crystal	symmetry	system	measured	functional	remark	result
YRuIn5	P4/mmm	-	-	HSE06	-	bulk modulus 80 GPa
TiCoAgCu	P4mm	4 GPa	-	r2SCAN	-	lattice constant a 3.008 Å; lattice constant c 5.934 Å; density 8.605 g/cm³; mean distance to the nearest neighbour 2.510 Å; shortest distance from Ti to its first shell of neighbours 2.407 Å; longest distance from Ti to its first shell of neighbours 3.076 Å
CaAl2GaSi	I4mm	-	-	r2SCAN	-	energy of formation -0.31 eV/atom
Hg3In3As2PSe3	Cm	(010)-plane biaxial strain: +4.5%	-	optPBE-vdW	-	volume 31.7 Å³/atom
D03 Fe3Al	-	+3.6% biaxial strain parallel to (111), zero out-of-plane strain	unstrained Fe3Al (Fm-3m): band gap 0 eV (metallic, no gap)	HSE06	-	theoretical band gap 0.00 eV
Sc2ZrS4	Cmmm	-	-	WC	-	density of states within about 0.2 eV of the Fermi level 0.440 states/eV per atom
HfCo3B	Pm-3m	-	-	BEEF-vdW	-	lowest optical phonon at the zone centre (negative if imaginary) 123.6 cm⁻¹
LiZrIrGe	F-43m	-	-	PBEsol	-	elastic constant C44 103.8 GPa; Poisson's ratio (Hill average) 0.301; longitudinal speed of sound in a polycrystal 5.093 km/s; transverse speed of sound in a polycrystal 2.716 km/s; elastic Debye temperature 366.4 K
WCu3	Pm-3m	on the lattice of WRu3	-	AM05	-	lowest optical phonon at the zone centre (negative if imaginary) 81.61 cm⁻¹
Ge3Si	P-4m2	-	-	HSE06	-	theoretical band gap 0.97 eV
Sc2ZrTiAg8	I4/mmm	-	-	PBEsol	-	density of states within about 0.4 eV of the Fermi level 0.469 states/eV per atom; spin polarisation near the Fermi level 10.86 %; largest spin moment on one atom 0.675 μB
InAl2P2Sb	I-4m2	at 2 GPa	-	HSE06	-	theoretical band gap 1.62 eV
ZrSiC2	Cm	-	-	r2SCAN	doubtful	hole mass (harmonic mean over directions) 0.804 m_e
Cd2Sn2AsBiSb2	C2	-	-	LDA	-	lowest optical phonon at the zone centre (negative if imaginary) 29.54 cm⁻¹
SrNi2Al	R-3m	-	-	LDA	-	lowest optical phonon at the zone centre (negative if imaginary) 83.87 cm⁻¹
Ca2SnO4	Pbam	(001)-plane biaxial strain: -1.5%	-	HSE06	-	lowest optical phonon at the zone centre (negative if imaginary) 109.5 cm⁻¹
NiAs-type TiAs	-	4 GPa	-	PBEsol	-	density of states within about 0.2 eV of the Fermi level 0.775 states/eV per atom; mean Fermi velocity 3.117 10⁵ m/s; Drude plasma energy (mean over directions) 3.522 eV; Drude plasma energy (in the basal plane) 3.099 eV; Drude plasma energy (along c) 4.245 eV; resistivity times mean free path, ρλ (mean over directions) 12.89 10⁻¹⁶ Ω m²
Cs2Na2SeTe	P4mm	-	-	LDA	-	volume 34.0 Å³/atom
GaBAs2	P-4m2	at 3 GPa	-	r2SCAN	-	change in volume -2.832 %
CuPdP	F-43m	-	-	r2SCAN	-	energy of formation -0.24 eV/atom
TbRu2B2	I4/mmm	-	-	vdW-DF-cx+U	-	density of states within about 0.2 eV of the Fermi level 1.204 states/eV per atom; spin polarisation near the Fermi level -50.50 %; largest spin moment on one atom 5.816 μB
CaPdAl	P4/nmm	-	-	r2SCAN	-	resistivity times mean free path, ρλ (along c) 33.95 10⁻¹⁶ Ω m²
La6P4TeSe	C2/m	-	-	r2SCAN	-	volume 29.0 Å³/atom
MnLi5	Cmmm	-	-	r2SCAN	not the ground state	lowest optical phonon at the zone centre (negative if imaginary) 151.8 cm⁻¹
MgZnO2	P4/mmm	uniaxial [110] strain of -0.5%	-	SCAN+rVV10	-	volume 9.4 Å³/atom
SrCa2Te3	P-3m1	-	-	r2SCAN	-	lowest optical phonon at the zone centre (negative if imaginary) 68.08 cm⁻¹; mean lattice thermal conductivity at 300 K 5.542 W/(m K); lattice thermal conductivity across the c axis at 300 K 5.468 W/(m K); lattice thermal conductivity along the c axis at 300 K 5.691 W/(m K); mean lattice thermal conductivity at 300 K with a single isotope of each element 5.721 W/(m K)
Sr2ScRuO6	Fm-3m	-	Sr2ScRuO6 (P21/c): ordered moment 1.97 μB (for Ru, 3 K, neutron powder diffraction)	rMS-RPBEl	not the ground state	largest spin moment on one atom 1.991 μB
CsBaF3	R3c	-	-	HSE06	-	volume 25.3 Å³/atom
V6WMo	P4/mmm	-	-	r2SCAN	-	density of states within about 0.2 eV of the Fermi level 1.389 states/eV per atom
Zn2Ga2O5	R3m	(10-10)-plane biaxial strain: +3%	-	r²SCAN+D4	-	energy relative to the unstrained cell 14.05 meV/atom; mean in-plane stress, positive in tension 6.907 GPa
NaCd2GaO4	I-42m	-	-	optB86b-vdW	doubtful: it includes the strain energy of another functional's geometry	energy of formation -1.56 eV/atom
MgMoO4	C2/c	-	-	r²SCAN+D3(BJ)	-	hole mass (harmonic mean over directions) 2.853 m_e